HfPtGe (Pnma), (001) facet, 15.3 Å film by HISS+SOC → surface energy γ 2.43 J/m2
Pb4S3Se (Cmmm), neutral Se-on-S antisite (site 2 of 2), 32-atom cell, from the pure elements by DFT-HSE06 (remark: doubtful: it includes the strain energy of another functional's geometry) → formation energy E_f -0.08 eV
AlB2-type HfB2 (P6/mmm), Fe substituting for Hf, 1 in 8 by r²SCAN+SOC → largest magnitude of the atomic orbital moment μL 0.096 μB
RbLi2F3 (Immm), (100) surface, 5.8 Å film by DFT-PBEsol → E_vac − E_VBM 6.77 eV
TaRu3 (Pm-3m) by DFT-r2SCAN → mean atomic volume 14.5 Å^3/atom
Mn2IrNi3Ga2 (P-4m2), Li substituting for Ni (site 2 of 3), 1 in 12 by PBEsol+DMFT → highest long-lived on-site d-electron moment in the paramagnetic (PM) phase 3.466 μB, max. d-shell μ_inst 3.635 μB
Na2MoO4 (Fddd) by DFT-HSE06 → lattice constant a 6.444 Å, cell length b 10.50 Å, c lattice constant 12.71 Å
KAg3CdC6N6 (P312), H_i×, 34-atom cell, from the pure elements by r²SCAN+rVV10 (remark: doubtful: it includes the strain energy of another functional's geometry) → formation energy E_f 1.52 eV
WCrO4 (Cmmm), (010) facet, 13.4 Å film by DFT-PBEsol (remark: not the ground state) → vacuum work function 4.88 eV
In7P6As (R3m) by PET-OMAD-S (machine-learned potential) → Voigt–Reuss–Hill shear modulus 30.49 GPa, E_Hill 78.80 GPa, elastic modulus C11 111.2 GPa, elastic modulus C12 42.69 GPa, elastic modulus C13 35.62 GPa, elastic modulus C33 118.2 GPa
Fe3PtNi4 (I4/mmm), neutral Ni-on-Pt antisite, 32-atom cell by r²SCAN+rVV10 → average DOS within approximately ±0.4 eV of the Fermi level 0.605 states/eV per atom, spin polarization P close to the Fermi level -55.52 %, total spin moment per cell 50.49 μB, largest single-site spin moment (m_max) 3.173 μB
EuMg2H6 (P4/mmm), V_H× (14-fold site), 36-atom cell by DFT-HSE06 → computed energy of the lowest unoccupied state relative to the highest occupied state 0.000 eV, largest single-site spin moment (m_max) 6.726 μB
ScGe (I41/amd), (101) facet, 7.6 Å film by r²SCAN+SOC (remark: doubtful: it includes the strain energy of another functional's geometry) → surface energy γ 1.44 J/m2
Heusler ZrNi2Ga (Fm-3m), (110) surface, 10.7 Å film by DFT-HSE06 → computed Eg 0.00 eV [measured: bulk ZrNi2Ga (Fm-3m): band gap 0 eV (a metal, no gap)]
Mg2Ga2S2Se3, sheet by DFT-HSE06 → E_vac − E_CBM 3.56 eV
FePdP (P4/nmm), (100) facet, 10.8 Å film by PBEsol+SOC (remark: doubtful) → vacuum work function 4.99 eV
Mn2Fe2Co (R3m) by MEAM (force field) → lowest optical phonon frequency at Γ (imaginary shown as negative) 62.29 cm^-1
AgInSe2 (P3m1), (11-20) facet, 6.4 Å film by DFT-r2SCAN → surface energy γ 0.23 J/m2
UMoC2 (Pnma), (001) facet, 11.0 Å film by LDA (VWN) → computed Eg 0.00 eV
Lu2NbVO8 (I-4m2) by MACE-MPA-0 (machine-learned potential) → mean atomic volume 13.8 Å^3/atom
AgNO3 (R-3c), Hg_Ag, 1 in 6 by MACE-MPA-0+D3(BJ) (machine-learned potential) → substitutional energy 0.39 eV
Ru2Co3NiAl6 (Pmmm), Ga_Al (next to 6 Al, 4 Co, 2 Ni and 2 Ru), 1 in 12 by HSEsol → average DOS within approximately ±0.4 eV of the Fermi level 0.265 states/eV per atom, spin polarization P close to the Fermi level -11.67 %, total spin moment per cell 4.324 μB, largest single-site spin moment (m_max) 1.223 μB
Fe5Pt2PdNi2 (Pmmm), (110) surface, 8.5 Å film by DFT-HSE06 (remark: doubtful: the cells may be in different spin or electronic states, so their differences needn't come from the stated change) → average DOS within approximately ±0.2 eV of the Fermi level 0.251 states/eV per atom, spin polarization P close to the Fermi level -26.27 %, largest single-site spin moment (m_max) 3.560 μB
Pb6S2Se3Te (P-3m1), In_Pb (site 1 of 3), 1 in 24 by DFT-r2SCAN (remark: doubtful: the k-mesh, or the interpolation on it, may be too coarse) → ⟨d⟩ from the doped site to its 6 NNs 2.779 Å, volume change per atom -0.550 %